DFT results

CrTa4C5 in No. 166 / PET-OMat-S (machine-learned potential) (remark: without LO-TO splitting) / highest-frequency Γ mode without LO–TO splitting 648 1/cm
marcasite-type RuSb2 in No. 58, biaxial ε∥ = -1.2%, (001) plane / GGA-PBE (remark: without LO-TO splitting) / highest-frequency Γ mode without LO–TO splitting 247 1/cm
HfZrPb2O6 in No. 38 / MACE-MPA-0 (machine-learned potential) (remark: without LO-TO splitting) / highest-frequency Γ mode without LO–TO splitting 737 1/cm
wurtzite GaN in P63mc, -1.5% biaxial strain in the (0001) plane / PET-OMat-S (machine-learned potential) (remark: without LO-TO splitting) / highest-frequency Γ mode without LO–TO splitting 671 1/cm [lab value: unstrained GaN (P63mc): highest zone-centre phonon = 692 cm⁻¹ (300 K, inelastic x-ray scattering)]
PbMg3S2Se2 in Cmmm / AM05 (remark: without LO-TO splitting) / highest-frequency Γ mode without LO–TO splitting 292 1/cm
ZnCdSSe in No. 156 / GGA-PBE (remark: without LO-TO splitting) / highest-frequency Γ mode without LO–TO splitting 304 1/cm
Sc2Ti2O7 in C2/m, +1.5% uniaxial strain along [100] / GGA-PBEsol (remark: without LO-TO splitting) / highest-frequency Γ mode without LO–TO splitting 859 1/cm
Sb2SeTe2, 2D slab, both in-plane lattice constants changed by +0.5% / PET-OMat-S (machine-learned potential) (remark: without LO-TO splitting) / highest-frequency Γ mode without LO–TO splitting 172 1/cm
zincblende CdS in No. 216, biaxial ε∥ = -1%, (001) plane / GGA-PBE (remark: without LO-TO splitting) / highest-frequency Γ mode without LO–TO splitting 224 1/cm [lab value: CdS (F-43m): highest zone-centre phonon = 246 cm⁻¹ (film, 4.1 nm, 100 K, in situ resonant Raman)]
B1 VC, external pressure of 3 GPa / MACE-MPA-0 (machine-learned potential) (remark: without LO-TO splitting) / highest-frequency Γ mode without LO–TO splitting 478 1/cm
Zn2SeTe in No. 156, sheared by +3% between the [1-100] and [0001] axes / Stillinger-Weber (force field) (remark: without LO-TO splitting) / highest-frequency Γ mode without LO–TO splitting 315 1/cm
NbTaK2O6 in No. 123 / PET-OMat-S (machine-learned potential) (remark: without LO-TO splitting) / highest-frequency Γ mode without LO–TO splitting 790 1/cm
epsilon-FeSi in P213, +1.6% uniaxial strain along [111] / SevenNet-0 (machine-learned potential) (remark: without LO-TO splitting) / highest-frequency Γ mode without LO–TO splitting 399 1/cm [lab value: unstrained FeSi (cubic B20, P213): highest zone-centre phonon = 436 cm⁻¹ (Raman scattering)]
Li2Na2OTe in No. 166 / MACE-MPA-0 (machine-learned potential) (remark: without LO-TO splitting) / highest-frequency Γ mode without LO–TO splitting 424 1/cm
AlGa2NP2 in No. 44, external pressure of 10 GPa / SevenNet-0 (machine-learned potential) (remark: without LO-TO splitting) / highest-frequency Γ mode without LO–TO splitting 543 1/cm
Au4AsF in No. 215 / GGA-PBEsol (remark: without LO-TO splitting) / highest-frequency Γ mode without LO–TO splitting 352 1/cm
tetragonal SrHfO3 in I4/mcm / GGA-PBEsol (remark: without LO-TO splitting) / highest-frequency Γ mode without LO–TO splitting 828 1/cm
Cd3S3O10 in No. 4 / MACE-MPA-0+D3(BJ) (machine-learned potential) (remark: without LO-TO splitting) / highest-frequency Γ mode without LO–TO splitting 1080 1/cm
GaSc7N8 in No. 12 / PET-OMat-S (machine-learned potential) (remark: without LO-TO splitting) / highest-frequency Γ mode without LO–TO splitting 633 1/cm
hexagonal WC in No. 187 / GGA-PBE (remark: without LO-TO splitting) / highest-frequency Γ mode without LO–TO splitting 610 1/cm
Ni9PtRu2 in No. 123 / PET-OMat-S (machine-learned potential) (remark: without LO-TO splitting) / highest-frequency Γ mode without LO–TO splitting 256 1/cm
nordenskiöldine (CaB2SnO6), external pressure of 3 GPa / GGA-PBEsol (remark: without LO-TO splitting) / highest-frequency Γ mode without LO–TO splitting 1237 1/cm
B1 NdS / CHGNet 0.3.0 (machine-learned potential) (remark: without LO-TO splitting) / highest-frequency Γ mode without LO–TO splitting 194 1/cm
GaSc4YN6 in No. 5 / SevenNet-l3i5 (machine-learned potential) (remark: without LO-TO splitting) / highest-frequency Γ mode without LO–TO splitting 640 1/cm